When Co2RhAl3 (space group P4/mmm) is calculated with DFT-PBEsol, the density of states within about 0.2 eV of the Fermi level is 0.436 states/eV per atom and the largest spin moment on one atom is 0.000 μB.
We ran AM05 on aluminum scandium oxide (AlSc3O6) (space group R3) (uniaxially strained by +3% along [0001], zero transverse strain) (remark: doubtful) and found that its mean electron mass is 2.38 electron masses.
When CoFe intermetallic (space group Cmmm) (+0.5% strain applied along the [001] axis) is calculated with DFT-PBEsol (remark: doubtful), the net moment is 2.13 μB per atom. As measured, unstrained CoFe (Pm-3m) has a saturation moment per atom of 2.5 μB (0 K).
We ran DFT-PBE on bismuth ruthenium aluminum oxide (Bi2RuAlO6) (space group Fm-3m) (remark: doubtful) and found that its net moment is 0.08 μB per atom.
When WZ aluminium arsenide (+1.2% biaxial strain parallel to (10-10)) is calculated with GFN1-xTB (tight binding), the volume is 22.0 Å³ per atom. Experimentally, unstrained AlAs (F-43m) has a volume of 22.67 Å³/atom (diffraction).
We ran RPBE on 2H-carborundum (+2.4% biaxial strain parallel to (10-10)) (remark: doubtful) and found that its mean electron mass is 0.38 electron masses. When unstrained SiC (phase not stated) is measured, the electron mass is 0.6 m_e (mean value).
We ran AM05 on B2 NiAl (space group Pm-3m) (+1.5% shear strain between [110] and [001]) and found that its density of states within about 0.2 eV of the Fermi level is 0.411 states/eV per atom, its mean Fermi velocity is 7.374 10⁵ m/s, its energy relative to the unstrained cell is 1.069 meV/atom and its shear stress is 1.938 GPa.
When defect chalcopyrite mercury gallium sulfide is calculated with PBE+D3(BJ), the mean electron mass is 0.20 electron masses.
When Hf3Ti2MoN6 (space group Pm) (-1.6% biaxial strain in the (010) plane) is calculated with optB88-vdW, the density of states within about 0.4 eV of the Fermi level is 0.393 states/eV per atom.
We ran DFT (LDA) on a sheet of niobium(IV) selenide (ε_biax = -0.75% in plane) and found that its lowest optical phonon at the zone centre (negative if imaginary) is 132.9 cm⁻¹.
We ran DFT-PBEsol on SrMg2Bi2 intermetallic (space group P-3m1) (-1.2% strain applied along the [11-20] axis) and found that its lattice constant a is 4.790 Å, its lattice constant c is 7.912 Å, its density is 5.899 g/cm³, its mean distance to the nearest neighbour is 3.013 Å, its shortest distance from Bi to its first shell of neighbours is 2.919 Å and its longest distance from Bi to its first shell of neighbours is 2.965 Å.
When LaFe3Sn2 (space group P6/mmm) (-0.8% biaxial strain in the (0001) plane) is calculated with DFT-PBE, the volume is 19.2 Å³ per atom.
We ran DFT (LDA) on GaAl2NP2 (space group Imm2) and found that its hole mass (harmonic mean over directions) is 0.522 m_e.
When ScBiAl2O6 (space group I-42m) (at 7.5 GPa) is calculated with SevenNet-0 (machine-learned potential), the volume is 9.9 Å³ per atom.
We ran PET-OMat-S (machine-learned potential) on strontium manganese trioxide (space group I4/mcm) and found that its volume is 11.7 Å³ per atom. When SrMnO3 (P63/mmc) is measured, the volume is 11.64 Å³/atom (diffraction).
We ran Stillinger-Weber (force field) on cadmium zinc sulfide (Cd3Zn5S8) (space group P3m1) (+2% strain applied along the [1-100] axis) and found that its energy relative to the unstrained cell is 2.910 meV/atom and its uniaxial stress, positive in tension is 2.185 GPa.
We ran PBE0@PBE on SnIn8SiO16 (space group P-1) (6 GPa) and found that its theoretical band gap is 3.57 eV.
When PdAu3In intermetallic (space group P3m1) is calculated with PET-OMat-S (machine-learned potential), the energy of formation is -0.12 eV per atom.
We ran DFT-PBE on double perovskite barium yttrium niobate (-1.5% biaxial strain parallel to (110)) and found that its energy relative to the unstrained cell is 6.094 meV/atom and its mean in-plane stress, positive in tension is -4.135 GPa.
We ran DFT (r2SCAN) on RhCo intermetallic (space group R-3m) (4 GPa) and found that its net moment is 1.38 μB per atom.
We ran DFT-PBEsol on K5CuSb2 (space group R-3m) (-1.2% biaxial strain in the (0001) plane) (remark: doubtful) and found that its hole mass (harmonic mean over directions) is 1.058 m_e.
We ran DFT (r2SCAN) on cubic disilver oxide and found that its theoretical band gap is 0.19 eV. Experiment gives Ag2O (Pn-3m) a band gap of 1.46 eV (p-type).
When Al3B5N8 (space group Pmm2) (1 GPa) is calculated with rev-vdW-DF2 (remark: doubtful), the hole mass (harmonic mean over directions) is 1.227 m_e.
We ran DFT (r2SCAN) on SiGe (space group I-4m2) and found that its elastic constant C33 is 148.8 GPa, its elastic constant C44 is 75.03 GPa, its Poisson's ratio (Hill average) is 0.207, its Vickers hardness (empirical estimate) is 9.479 GPa, its longitudinal speed of sound in a polycrystal is 6.596 km/s and its transverse speed of sound in a polycrystal is 4.010 km/s.
When AgSbO2 (space group P4mm) is calculated with SevenNet-l3i5+D3(BJ) (machine-learned potential), the volume is 14.1 Å³ per atom.
When indium gallium arsenide (In3GaAs4) (space group R3m) (+1.6% biaxial strain parallel to (0001)) is calculated with DFT-PBEsol (remark: doubtful: the gap is so narrow that the bands may be crossed or inverted), the theoretical band gap is 0.05 eV. In experiments on unstrained In3GaAs4 (alloy, F-43m), the band gap is 0.57 eV (13 K, photoluminescence).
When PbSb2O6 (space group P-31m) (+1% biaxial strain in the (11-20) plane) is calculated with PBE+SOC, the theoretical band gap is 1.93 eV. Measurements on PbSb2O6 (P-31m) find an optical gap of 3.54 eV (taking the edge as indirect, at an unstated temperature, by diffuse reflectance, on a powder).
We ran PET-OMat-S (machine-learned potential) on h-Al2Ti (+2.25% strain applied along the [001] axis) (remark: without LO-TO splitting) and found that its top optical phonon is 339 cm⁻¹.
We ran DFT-PBE on Ni2AgSn (space group Fm-3m) (on the lattice of Ni2PdSn) and found that its mean distance to the nearest neighbour is 2.643 Å and its mean distance from the Ag site to its 8 nearest neighbours is 2.643 Å.
When Ti2SSe3 (space group P3m1) is calculated with PBE+D3(BJ), the volume is 19.9 Å³ per atom.
When Li4Fe4As3Bi (space group P4mm) (-1.6% uniaxial strain along [001]) is calculated with DFT-PBEsol, the lattice constant a is 5.425 Å, the lattice constant c is 6.120 Å, the density is 6.315 g/cm³, the mean distance to the nearest neighbour is 2.467 Å, the shortest distance from Bi to its first shell of neighbours is 2.562 Å and the longest distance from Bi to its first shell of neighbours is 2.749 Å.
When magnesium cadmium zinc oxide (MgCd3Zn4O8) (space group P3m1) (-0.5% strain applied along the [0001] axis) is calculated with DFT-PBE, the mean transverse strain is 0.185 %.